Simulation summary

compound & space group & system & functional & remark & highest-frequency Γ mode without LO–TO splitting [cm-1] & observed \\
\hline
MoZrS4 & No. 187 & - & GFN1-xTB (tight binding) & doubtful: it relaxed to a cell whose proportions differ from the given one's by over 8%; without LO-TO splitting & 366 & - \\
SrHfBi2Sb2 & Aem2 & - & PET-MAD-S 1.6 (machine-learned potential) & without LO-TO splitting & 155 & - \\
alpha′-InAg3 & No. 221 & - & rVV10 & without LO-TO splitting & 141 & - \\
GeSi3 & No. 156 & biaxial ε_∥ = -2%, (10-10) plane & DFT (LDA) & without LO-TO splitting & 507 & Si0.75Ge0.25 (diamond-type random alloy, Fd-3m): highest zone-centre phonon = 502 cm⁻¹ (film, 300 K, Raman scattering) \\